Computed values

orthorhombic YbCs₂I₂Br₂(201) in Cmmm, orthorhombic by r2SCAN+rVV10 => ionization potential 1.95 eV
molybdenum borosilicide (T2) by r2SCAN+rVV10 => net magnetic moment μ 0.00 μB/atom
rhombohedral PtIr₃(0001) in R3̄m, rhombohedral by learned potential, on a structure that it relaxed and DFT didn't => adsorption energy of atomic nitrogen with the structure optimized and evaluated by a machine-learning potential 0.22 eV, adsorption energy of atomic oxygen with the structure optimized and evaluated by a machine-learning potential 0.97 eV, ΔE_ads(N*) − ΔE_ads(O*) (MLFF energies, MLFF-optimised structures) -0.75 eV
trigonal BiLaPbO₆ in P312, trigonal by r2SCAN+rVV10 => ρ_calc 7.77 g/cm^3, energy above the convex hull of competing phases 56 meV atom⁻¹, cohesive energy per atom 4.79 eV/atom
hexagonal Pt₃Er₅ in P6₃/mcm, hexagonal, compare: mixture by LDA (remark: 4f levels left out) => LDA-calculated energy gap 0.00 eV
tetragonal Pd₂Hf₂Ba(001) in I4/mmm, tetragonal, another cut by r2SCAN => surface energy 1.15 J m⁻²
tetragonal CoKO₂ in P4/nmm, tetragonal by HSE06 => theoretical E_g (direct) 3.27 eV
hexagonal tungsten disulfide by r2SCAN+rVV10 => heat of formation -0.89 eV/atom; vs observed: formation enthalpy = -259.4 kJ/mol, or -0.8962 eV/atom (thermochemical tables)